Calculated properties

- Mo5Se8Te2 [Cm], sheet, 1 layer: rVV10 valence band maximum below the vacuum level 5.31 eV
- monoclinic CoTi2S4 (cobalt titanium sulfide) [C2/m], (0 0 1)-oriented surface, slab thickness = 5.1 Å: HSE06 calculated VBM–CBM gap 0.00 eV
- Pt2STe3, sheet: vdW-DF3-opt1 electron affinity χ 4.49 eV
- monoclinic Ag2AlTe3 (silver aluminum telluride) [Cc], neutral Te vacancy (site 3 of 3), 36-atom supercell, referenced to the pure elements: mBEEF (remark: doubtful: it includes the strain energy of another functional's geometry) energy of formation 1.40 eV
- CaPtPb2O6 [Cmmm], neutral Ca-on-Pb antisite, 30-atom cell, from the pure elements: r²SCAN energy of formation -3.45 eV
- triclinic VO2 (vanadium oxide) [P-1]: MACE-MPA-0 (machine-learned potential) average volume per atom 12.5 Å3/atom [observed: VO2 (P21/c): volume = 9.84 Å³/atom (diffraction)]
- tetragonal Sn4SbAs2 [I-42m]: PET-OMat-S (machine-learned potential) lowest zone-centre optic mode frequency (negative when imaginary) 25.35 1/cm
- monoclinic Sr-Rh-Bi compound SrRhBi [P2_1/m]: r²SCAN+SOC calculated VBM–CBM gap 0.00 eV
- BaPd2Sb2 [P4/nmm], (100) surface, 4.7 Å film: HSE12s density of states N(E) averaged over approximately EF ± 0.2 eV 0.369 states/eV per atom
- tetragonal Ti-Mo-Bi compound Ti5MoBi2 [I4/mmm], substitutional Hf impurity at the Ti site (14-fold site), substitution level 1/20: r²SCAN cell length a 4.961 Å, lattice parameter c 12.04 Å, average distance from the dopant site to its 14 nearest neighbors 3.117 Å, ΔV/V (per-atom volumes) 0.961 %
- Sr-Pd-Ag compound Sr2PdAg, (110) slab, approximately 13 Å thick, with Au on the outermost Ag sites: HSE06 workfunction 2.51 eV
- orthorhombic WSTe [Imm2], two-dimensional structure, 1L: optB88-vdW electron affinity χ 3.81 eV
- tetragonal LiF (lithium fluoride) [I4/mmm], neutral F vacancy, biaxially strained by -1.6% in the (001) plane, cell of 32 atoms: PBEsol average outward displacement of the defect's nearest neighbors 0.029 Å, displacement d_max of the most displaced host atom 0.042 Å
- rhombohedral Cd3Mg2SeTe4(11-20) [R3m], slab thickness = 4.5 Å: TASK calculated VBM–CBM gap 3.61 eV
- tetragonal Ni-Fe compound NiFe(1 1 0) [I4_1/amd], slab thickness = 9.9 Å: HSE06 workfunction 3.90 eV
- tetragonal Ti-Rh-Ni compound TiRh2Ni [P4/mmm], neutral Ni vacancy, 32-atom supercell, referenced to the pure elements: PBEsol energy of formation 2.48 eV
- hexagonal ScSe (scandium selenide) [P6_3/mmc], substitutional I impurity at the Se site (site 1 of 2), substitution level 1/16: LDA substitution energy E_sub 2.30 eV
- tetragonal V-Fe-Ga compound V4Fe5Ga(1 0 1) [P4/mmm], slab thickness = 8.4 Å: PBEsol (remark: doubtful) workfunction 4.16 eV
- orthorhombic TaCo2B4 (tantalum cobalt boride) [Immm], (0 0 1)-oriented surface, slab thickness = 18.5 Å: PBEsol surface energy per unit area 2.89 J/m2
- FeF2 [C2/m], (110) surface, 9.2 Å film: HSE06 (remark: not the ground state) electron affinity χ 2.49 eV
- Hf2ZrTiSe8 [C2/m], sheet, 1 layer: HSE06+D3 electron affinity χ 5.10 eV
- orthorhombic La-Ru-Sn compound La5RuSn2 [Pbam]: PBEsol ΔEf -0.60 eV per atom
- tetragonal AlAg2BSe4 [I-4]: PBEsol+D3(BJ) (remark: doubtful) hole effective mass (harmonic mean over directions) 0.703 m0
- BaSrTiSnO6 [F-43m]: PBEsol0 calculated VBM–CBM gap 5.38 eV